Formula, Symmetry, System, Theory, Remark, Result, lab value
GdPdIn, Pnma, neutral Pd vacancy, r²SCAN, -, change of the net moment by a vacancy 0.10 μB, -
(10-14) Sc₂BiSe surface, "R-3m, rhombohedral", -, r²SCAN, -, adsorption energy of whole NH3 in r2SCAN -1.04 eV, -
(010) η2-CuAl surface, "C2/m, monoclinic", -, RPBE, "on (010), next to Al and Cu", energy of O2's fragments side by side in RPBE -7.22 eV, -
MnAl₂O₄ spinel, -, -, r2SCAN+U, -, shear modulus 84 GPa; Young's modulus 222 GPa, "shear modulus = 88.7 GPa (single crystal, Brillouin scattering)"
(110) USn₂ surface, "Cmmm, orthorhombic", -, r²SCAN, -, surface energy 0.99 J/m², -
Pr₃GaO₆, "Cmc2₁, orthorhombic", -, r2SCAN+rVV10, -, volume 15.2 Å³ per atom, -
Y31MoAg32, Im-3m, -, r²SCAN, -, bulk modulus 73 GPa, -
MgZn3O4, P-43m, -, r²SCAN, -, density 5.00 g/cm³; energy above competing phases 37 meV/atom; cohesive energy 4.10 eV/atom, -
MgAg₂Cd₂, "C2/m, monoclinic", -, r²SCAN, -, volume 18.9 Å³ per atom, -
alpha-PbO, -, -, optB86b-vdW, -, magnetic moment 0.00 μB per atom, -
Lu2MgSe4, Pnma, -, r²SCAN, -, volume 25.1 Å³ per atom, -
ZnBeTe₂, "I-42d, tetragonal", -, HSE, -, calculated least direct gap 2.86 eV; calculated band gap with spin-orbit coupling 2.49 eV, -